DFT results

Calculations on Cu2 H3 O10 Rb1 S2 (C2/m) with DFT (r2SCAN) (remark: not the ground state) yield a formation energy per atom of -1.37 eV atom⁻¹.

Calculations on Lu1 Po1 (Fm-3m) with r²SCAN+SOC yield a formation energy per atom of -0.70 eV atom⁻¹.

With DFT (PBEsol), we obtain for Cu1 O2 Sr1 (Cmmm) a formation energy per atom of -1.64 eV atom⁻¹.

With DFT-LDA, we obtain for Cd2 Pb5 Se2 Te5 (R3m) (remark: doubtful: it includes the strain energy of another functional's geometry) a formation energy per atom of -0.39 eV atom⁻¹.

Calculations on N2 Ta1 V1 (P-3m1) with LAK (remark: doubtful: it includes the strain energy of another functional's geometry) yield a formation energy per atom of -0.99 eV atom⁻¹.

Calculations on 1T-GeS2 (P-3m1) with rev-vdW-DF2 yield a formation energy per atom of -0.33 eV atom⁻¹. In the lab, GeS2 (P21/c) shows a formation enthalpy of -125 kJ/mol (at 298 K, by fluorine bomb calorimetry).

Calculations on Mg1 Pt1 Rh1 Sc1 (F-43m) with LAK yield a formation energy per atom of -1.03 eV atom⁻¹.

With SevenNet-l3i5+D3(BJ) (machine-learned potential), we obtain for F7 Ga1 Rb1 Sc1 (Imma) a formation energy per atom of -3.27 eV atom⁻¹.

Calculations on Ca2 I1 N2 (C2/c) with hybrid DFT (HSE06) (remark: doubtful: it includes the strain energy of another functional's geometry) yield a formation energy per atom of -0.95 eV atom⁻¹.

Calculations on ordered BaIn0.5Al0.5 (R3m) with PET-OMat-S (machine-learned potential) yield a formation energy per atom of -0.25 eV atom⁻¹.

Calculations on Mg3 Mn3 Se2 Te4 (P3m1) with DFT (PBEsol) yield a formation energy per atom of -0.44 eV atom⁻¹.

With rSCAN, we obtain for Au1 Co1 Sn2 (P-3m1) (remark: doubtful: it includes the strain energy of another functional's geometry) a formation energy per atom of -0.03 eV atom⁻¹.